Computed values

zinc-blende MnN (biaxially strained by -1% in the (110) plane) was studied in DFT-r2SCAN (remark: without LO-TO splitting), where its maximum zone-center phonon frequency (no LO-TO splitting) equals 583 1/cm. SnSi4CGe4 (space group No. 160) was studied in PET-OMAD-S (machine-learned potential) (remark: without LO-TO splitting), where its maximum zone-center phonon frequency (no LO-TO splitting) equals 728 1/cm. AlGaPSb (space group No. 156) was studied in DFT (LDA) (remark: without LO-TO splitting), where its maximum zone-center phonon frequency (no LO-TO splitting) equals 386 1/cm. Within DFT-PBEsol, CdCsBr3 (space group No. 194) (remark: without LO-TO splitting) is found to have a maximum zone-center phonon frequency (no LO-TO splitting) of 182 1/cm. GeSi2 (space group No. 12) (biaxially strained by +1.5% in the (001) plane) was studied in PET-MAD-S 1.6 (machine-learned potential) (remark: without LO-TO splitting), where its maximum zone-center phonon frequency (no LO-TO splitting) equals 485 1/cm. In the lab, PbTiO3 (tetragonal perovskite, P4mm) shows a highest zone-centre phonon of 626.8 cm⁻¹ (ceramic, 300 K, unpolarised Raman). cubic PbTiO3 (space group Pm-3m) was studied in DFT-PBE (remark: without LO-TO splitting), where its maximum zone-center phonon frequency (no LO-TO splitting) equals 464 1/cm. ZnTe5 (space group No. 53) was studied in PET-OMAD-S (machine-learned potential) (remark: without LO-TO splitting), where its maximum zone-center phonon frequency (no LO-TO splitting) equals 166 1/cm. Within DFT-PBE, NbPbAsO6 (space group No. 149) (remark: without LO-TO splitting) is found to have a maximum zone-center phonon frequency (no LO-TO splitting) of 704 1/cm.